First-principles data

With GGA-PBEsol, we obtain for AlB2-type yttrium diboride [P6/mmm] (ε_[112̄0] = -3%, uniaxial) an atomic volume of 11.6 Å3/atom. As measured, unstrained YB2 (P6/mmm) has a volume of 11.98 Å³/atom (diffraction).

With r²SCAN, we obtain for PdAu₃ [Pmmn] (at the lattice parameters of Au₃In) a mean nearest-neighbor separation of 2.921 angstrom and a mean distance d_avg of the 12 nearest atoms from the Pd site of 2.962 angstrom.

Calculations on InZr₃Hf₂ [P6̄m2] with PET-OMat-S (machine-learned potential) yield a wavenumber of the lowest-lying optical phonon at the Brillouin zone centre (negative if imaginary) of 40.43 1/cm.

With HSE06@PBE, we obtain for ordered NaTa₀.₅Nb₀.₅O₃ [R3] a calculated energy band gap of 4.66 eV.

With MACE-MPA-0+D3(BJ) (machine-learned potential), we obtain for Sc₂La₃N₅ [C2/m] (+1% biaxial strain parallel to (001)) an atomic volume of 15.4 Å3/atom.

With GGA-PBEsol, we obtain for Lu₂SbBi [R3̄m] (at the lattice parameters of La₂SbBi) a DOS within ~0.2 eV of E_F of 0.142 states/eV per atom.

Calculations on ZrO₂ (zirconia) [Pnma] with GGA-PBE yield an atomic volume of 21.5 Å3/atom. Experimentally, ZrO2 (P21/c) has a volume of 11.72 Å³/atom (diffraction).

With HSE06@PBE, we obtain for GeSi₂O₆ [C2] (at the lattice parameters of SnSi₂O₆) a calculated minimum vertical band gap of 6.262 eV.